## Ti2MoAl5 (space group Pmm2)
revTPSS results
remark: doubtful: it includes the strain energy of another functional's geometry
energy of formation: -0.33 eV per atom

## In3Br2I (space group P-6m2)
SevenNet-0 (machine-learned potential) results
energy of formation: -0.69 eV per atom

## AgZn (space group P4/mmm)
PET-OMat-S (machine-learned potential) results
remark: doubtful: it relaxed to a cell whose proportions differ from the given one's by over 8%
energy of formation: -0.05 eV per atom
experiment: AgZn (Pm-3m): formation enthalpy = -13 kJ/mol

## CuPt-ordered In2PAs
revTPSS results
energy of formation: -0.16 eV per atom

## SrMnF5 (space group P212121)
PBE+U results
energy of formation: -3.42 eV per atom

## Mg2CdWTe6 (space group I4/m)
PET-OMAD-S (machine-learned potential) results
energy of formation: 0.05 eV per atom

## Nb2W2MoS10, 2D slab
optB88-vdW results
remark: doubtful: it includes the strain energy of another functional's geometry
energy of formation: -1.04 eV per atom

## vacancy-ordered double perovskite Cs2SnCl6
DFT-PBEsol results
energy of formation: -1.59 eV per atom

## Re2MoO9 (space group Cmmm)
DFT-PBEsol results
remark: doubtful
energy of formation: -1.77 eV per atom

## Bi2InSbS6, 2D slab
PBE+D4 results
energy of formation: -0.45 eV per atom

## TiSiO4 (space group P-6m2)
SevenNet-0+D3(BJ) (machine-learned potential) results
energy of formation: -2.90 eV per atom

## Ga5AlAs6 (space group P31m)
DFT-PBEsol results
energy of formation: -0.32 eV per atom